LDA gives wurtzite indium(III) arsenide [P6$_3$mc] a Voigt–Reuss–Hill shear modulus of 27.36 GPa, a Young's modulus E in the Hill approximation of 71.25 GPa, an elastic stiffness coefficient c$_{11}$ of 99.52 GPa, an elastic stiffness coefficient c$_{12}$ of 45.41 GPa, an elastic stiffness coefficient c$_{13}$ of 33.40 GPa and an elastic stiffness coefficient c$_{33}$ of 116.6 GPa. Experiment gives InAs (F-43m) a shear modulus of 29.5 GPa (isotropic average of measured elastic constants) and a Young's modulus of 76 GPa (polycrystal).
PBEsol predicts that wurtzite cadmium(II) oxide (remark: doubtful) has a Voigt–Reuss–Hill shear modulus of 16.05 GPa, a Young's modulus E in the Hill approximation of 45.77 GPa, an elastic stiffness coefficient c$_{11}$ of 136.6 GPa, an elastic stiffness coefficient c$_{12}$ of 105.6 GPa, an elastic stiffness coefficient c$_{13}$ of 90.71 GPa and an elastic stiffness coefficient c$_{33}$ of 103.7 GPa.
PET-OMAD-S (machine-learned potential) predicts that VSi3C4 [P3m1] has a Voigt–Reuss–Hill shear modulus of 122.8 GPa, a Young's modulus E in the Hill approximation of 308.7 GPa, an elastic stiffness coefficient c$_{11}$ of 410.1 GPa, an elastic stiffness coefficient c$_{12}$ of 115.8 GPa, an elastic stiffness coefficient c$_{13}$ of 98.29 GPa and an elastic stiffness coefficient c$_{33}$ of 456.1 GPa.
AM05 predicts that Ba$_2$HfZrO$_6$ [P4/mmm] has a Voigt–Reuss–Hill shear modulus of 102.7 GPa, a Young's modulus E in the Hill approximation of 253.5 GPa, an elastic stiffness coefficient c$_{11}$ of 320.2 GPa, an elastic stiffness coefficient c$_{12}$ of 78.67 GPa and an elastic stiffness coefficient c$_{13}$ of 78.97 GPa.
LDA predicts that cesium hexachlorotellurate [Fm$\bar{3}$m] has a Voigt–Reuss–Hill shear modulus of 9.87 GPa, a Young's modulus E in the Hill approximation of 25.36 GPa, an elastic stiffness coefficient c$_{11}$ of 29.24 GPa, an elastic stiffness coefficient c$_{12}$ of 14.87 GPa and an elastic stiffness coefficient c$_{44}$ of 12.21 GPa.
PBEsol predicts that In$_6$P$_5$As [P3m1] has a Voigt–Reuss–Hill shear modulus of 31.33 GPa, a Young's modulus E in the Hill approximation of 80.96 GPa, an elastic stiffness coefficient c$_{11}$ of 113.7 GPa, an elastic stiffness coefficient c$_{12}$ of 44.32 GPa and an elastic stiffness coefficient c$_{13}$ of 36.85 GPa.
LDA+U gives fluorite titania [Fm$\bar{3}$m] a Voigt–Reuss–Hill shear modulus of 106.3 GPa, a Young's modulus E in the Hill approximation of 283.1 GPa, an energy relative to the P3121 phase of -161.9 meV/atom and an isotropic Poisson ratio (VRH) of 0.332. Measurements on TiO2 (rutile, P42/mnm) find a shear modulus of 112.4 GPa (ultrasonic), a Young's modulus of 277 GPa and a Poisson's ratio of 0.29.
SevenNet-0 (machine-learned potential) gives In$_2$TeS [R$\bar{3}$m] a Voigt–Reuss–Hill shear modulus of 5.23 GPa, a Young's modulus E in the Hill approximation of 15.16 GPa, an elastic stiffness coefficient c$_{11}$ of 57.28 GPa, an elastic stiffness coefficient c$_{12}$ of 51.58 GPa, an elastic stiffness coefficient c$_{13}$ of 42.70 GPa and an elastic stiffness coefficient c$_{33}$ of 62.85 GPa.
PBE+D3(BJ) gives Al$_2$AsBi [P3m1] (remark: doubtful) a Voigt–Reuss–Hill shear modulus of 27.10 GPa, a Young's modulus E in the Hill approximation of 69.58 GPa, an elastic stiffness coefficient c$_{11}$ of 92.09 GPa, an elastic stiffness coefficient c$_{12}$ of 41.47 GPa, an elastic stiffness coefficient c$_{13}$ of 25.29 GPa and an elastic stiffness coefficient c$_{33}$ of 115.0 GPa.
SevenNet-l3i5 (machine-learned potential) predicts that Al$_3$As$_2$Sb [P3m1] has a Voigt–Reuss–Hill shear modulus of 26.66 GPa, a Young's modulus E in the Hill approximation of 69.37 GPa, an elastic stiffness coefficient c$_{11}$ of 95.60 GPa, an elastic stiffness coefficient c$_{12}$ of 37.94 GPa, an elastic stiffness coefficient c$_{13}$ of 38.15 GPa and an elastic stiffness coefficient c$_{33}$ of 103.7 GPa.
PBEsol gives Ga$_4$PAs$_3$ [Amm2] (on the lattice of Al4PAs3) a Voigt–Reuss–Hill shear modulus of 45.10 GPa, a Young's modulus E in the Hill approximation of 111.3 GPa, an isotropic Poisson ratio (VRH) of 0.234, an isotropic aggregate V$_P$ of 5.096 km/s and a polycrystalline shear wave velocity of 3.005 km/s.
PET-OMat-S (machine-learned potential) gives ZnFe2Se4 [Fd-3m] (remark: not the ground state) a Voigt–Reuss–Hill shear modulus of 28.78 GPa, a Young's modulus E in the Hill approximation of 75.33 GPa, an isotropic Poisson ratio (VRH) of 0.309, an isotropic aggregate V$_P$ of 4.128 km/s, a polycrystalline shear wave velocity of 2.171 km/s and a θ$_D$ from elastic constants of 270.1 K.